First-principles data

r2SCAN meta-GGA run on ScRu4B4 (I41/acd) finished: unscreened Drude ħω_p = 2.02 eV, minimum unscreened plasma energy over polarizations = 1.81 eV, absorptance averaged over the solar spectrum in the opaque limit = 44 %, T_lum (film thickness 10 nm) = 16 %, hyperbolic spectral bandwidth Δ(ħω) = 0.00 eV, mean interband ε″ (800–2500 nm) = 29
HSE06 hybrid DFT run on RbVI3 (P63cm) finished: magnitude of the largest V magnetic moment within atomic spheres = 2.67 Bohr magnetons [expt.: ordered moment 1.44 μB (for V, neutron diffraction)]
r2SCAN meta-GGA run on LaHgGe (C2/m) finished: unscreened Drude ħω_p = 3.11 eV, minimum unscreened plasma energy over polarizations = 2.54 eV, lowest bulk plasmon energy = 11.98 eV, absorptance averaged over the solar spectrum in the opaque limit = 48 %, T_lum (film thickness 10 nm) = 31 %, hyperbolic spectral bandwidth Δ(ħω) = 0.00 eV
r2SCAN meta-GGA run on rhombohedral BaBiO3 (R-3) finished: energy separation between the two highest valence bands = 1.43 eV
r2SCAN meta-GGA run on CaPuO2I (P21/m) finished: bulk-to-shear modulus ratio = 2.53, longitudinal sound velocity vL = 3.21 km/s, shear-wave speed cs = 1.63 km/s, mean sound velocity vm = 1.83 km/s, Debye temperature θD = 191 K, amorphous limit of the lattice thermal conductivity = 0.44 W/(m·K)
r2SCAN meta-GGA run on V4SiTe4S4 (F-43m) finished: occupied Te 5p band center relative to the valence band maximum = -2.87 eV, number of 3p electrons per sulfur atom in filled states = 4.5, occupied S 3p band center relative to the valence band maximum = -3.42 eV
r2SCAN meta-GGA run on Y4CuIn (C2/c) finished: avg. Bader charge (Y) = 1.15 e, avg. Bader charge (Cu) = -2.25 e, avg. Bader charge (In) = -2.35 e
r²SCAN+rVV10 run on KSnCl3 (R3c) finished: conduction-band effective mass = 1.80 m_e
r2SCAN meta-GGA run on K2CrHf2S6 (C2/m) finished: nearest-neighbour Cr–S distance = 2.48 Å, nearest-neighbour Hf–S distance = 2.53 Å, nearest-neighbour K–S distance = 3.14 Å
r2SCAN meta-GGA run on RhCuIn2 (P4/mmm) finished: main component Vzz of the EFG tensor at Rh = -0.57 ×10²¹ V/m², EFG asymmetry (Rh) = 0.00, main component Vzz of the EFG tensor at Cu = 0.53 ×10²¹ V/m², EFG asymmetry (Cu) = 0.00, magnitude of CQ(Cu) = 2.84 MHz, Cu NQR frequency ν_NQR (highest line) = 1.42 MHz
r2SCAN meta-GGA run on Ru2Sb3P (Pm) finished: single-crystal elastic constant C44 = 60.1 GPa, single-crystal elastic constant C55 = 126 GPa, single-crystal elastic constant C66 = 107 GPa, single-crystal elastic constant C15 = -2.4 GPa, single-crystal elastic constant C25 = -2.3 GPa, single-crystal elastic constant C35 = -9.4 GPa
r²SCAN shifted to the HSE06 gap run on CaLaON (Pbcm) finished: long-wavelength index of refraction = 2.21, ε∞ = 4.88, refractive index at 589 nm = 2.37, static electronic birefringence = 0.182, birefringence at a wavelength of 589 nm = 0.287, direct-transition absorption onset at α = 1 × 10⁴ cm⁻¹ = 2.40 eV